Calculated properties

compound & space group & case & theory & remark & result & measured \\
\hline
Ba2SnO2S2 & P2_1/m, monoclinic & - & DFT-r2SCAN & - & hole mass (harmonic mean over directions) 0.969 m_e & - \\
L12 Pd3Sn & - & - & DFT-r2SCAN & - & lattice constant a 4.008 Å; density 11.30 g/cm³; mean distance to the nearest neighbour 2.834 Å & a = 3.97 Å (cubic (fcc)) \\
RuPtNi3Al5 & P4mm, tetragonal & - & DFT-r2SCAN & - & lattice constant a 2.957 Å; lattice constant c 14.41 Å; density 8.001 g/cm³; mean distance to the nearest neighbour 2.519 Å & - \\
Ag12Al5Sn & P-62m & - & DFT-PBEsol & - & density of states within about 0.4 eV of the Fermi level 0.292 states/eV per atom & - \\
CuIn5 & P4/mmm, tetragonal & (100)-plane biaxial strain: -4.5% & DFT-r2SCAN & - & volume 22.6 Å³/atom & - \\
LaCrCl2F4 & I4/mmm & spins alternating (110) planes & PBEsol+U & - & largest spin moment on one atom 2.880 μB & - \\
ZnHg3STe3 & R3m, rhombohedral & - & MVS & - & electron effective mass 0.11 m_e & - \\
Ta2MoSiC4 & P3m1, trigonal & - & DFT-PBEsol & - & density of states within about 0.2 eV of the Fermi level 0.517 states/eV per atom & - \\
CuAu-type CuInS2 & - & -1% uniaxial deformation along [110] & PET-OMat-S (machine-learned potential) & - & volume 21.7 Å³/atom & unstrained CuInS2 (I-42d): volume 21.20 Å³/atom (diffraction) \\
Hf5Ga2C3 & R-3m, rhombohedral & (10-10)-plane biaxial strain: -1.6% & MACE-MPA-0 (machine-learned potential) & - & energy relative to the unstrained cell 7.316 meV/atom; mean in-plane stress, positive in tension -4.847 GPa & - \\
MnBr3 & R-3, rhombohedral & spin-unpolarized & rev-vdW-DF2 & - & energy relative to the ferromagnetic start 1028 meV per Mn atom & - \\
NbPt3 & P21/m & - & DFT-r2SCAN & - & shortest distance from Pt to its first shell of neighbours 2.732 Å; longest distance from Pt to its first shell of neighbours 2.869 Å & - \\
Pb3Sn2SSe4 & R3m, rhombohedral & (0001)-plane biaxial strain: -3% & MACE-MPA-0 (machine-learned potential) & - & energy relative to the unstrained cell 9.089 meV/atom; mean in-plane stress, positive in tension -1.699 GPa & - \\
K2TeI6 & R-3, rhombohedral & - & optB88-vdW & - & elastic constant C13 10.74 GPa; elastic constant C33 16.18 GPa; elastic constant C44 7.06 GPa; Poisson's ratio (Hill average) 0.348 & - \\
In2HfSiO7 & Cm, monoclinic & +1.6% uniaxial deformation along [001] & GW (G₀W₀@HSE06) & - & calculated smallest direct gap 5.223 eV & - \\
Ag2CoSnS4 & I-4 & +0.5% biaxial strain in the (001) plane & DFT-r2SCAN & - & strain normal to the (001) plane -0.731 % & - \\
MgCdZn4Te6 & P3m1, trigonal & - & DFT-PBEsol & - & shear modulus (Hill average) 18.36 GPa; Young's modulus (Hill average) 48.55 GPa; elastic constant C11 71.15 GPa; elastic constant C12 34.56 GPa; elastic constant C13 27.71 GPa & - \\
NaCl-type ErP & - & - & PET-OMat-S (machine-learned potential) & not the ground state & volume 22.1 Å³/atom & - \\
H2Ca2O3 & P-3m1, trigonal & +0.8% uniaxial deformation along [11-20] & DFT (LDA) & - & calculated band gap 3.78 eV & - \\
MgAl2O4 spinel & Fd-3m, cubic & (110)-plane biaxial strain: -1% & DFT-r2SCAN & - & volume 9.3 Å³/atom & unstrained MgAl2O4 (Fd-3m): volume 9.42 Å³/atom (diffraction) \\
UNiSb2 & P4/nmm, tetragonal & - & HISS & not the ground state & magnetic moment 0.45 μB/atom & - \\
NbCr4Al3 & P4/mmm, tetragonal & - & DFT-r2SCAN & - & magnetic moment 1.19 μB/atom & - \\
Zn3Hg2S4Se & I-4m2, tetragonal & - & DFT (LDA) & - & electron effective mass 0.07 m_e & - \\
In4AlP4As & R3m & - & DFT-r2SCAN & - & calculated band gap 0.97 eV & - \\
CoPtMn2 & I-4m2, tetragonal & - & DFT-HSE06 & - & calculated band gap 0.00 eV & - \\
Si2C3 & Imma, orthorhombic & - & r2SCAN+D3(BJ)-ATM & - & formation energy 0.47 eV/atom & - \\
Mn3Ni7 & C2/m, monoclinic & - & MEAM (force field) & not the ground state & bulk modulus 173 GPa & - \\
CaCoNiSi2 & P4_2/mmc, tetragonal & - & DFT-HSE06 & doubtful: it includes the strain energy of another functional's geometry & energy relative to the I-4m2 order -1.250 meV/atom & - \\
Cu3AsS4 & I-42m & at 3 GPa & DFT-HSE06 & - & calculated smallest direct gap 1.052 eV & Cu3AsS4 (I-42m) at ambient pressure: band gap 1.2 eV \\
Fe7Ni & Pmmm & -2.25% biaxial strain in the (001) plane & EAM (force field) & - & volume 11.1 Å³/atom & - \\
CuZnHgBTe4 & I-4, tetragonal & - & PET-OMAD-S (machine-learned potential) & - & formation energy -0.04 eV/atom & - \\
TiMnPtIn & F-43m, cubic & - & PET-OMat-S (machine-learned potential) & - & lowest optical phonon at the zone centre (negative if imaginary) 163.5 cm⁻¹ & - \\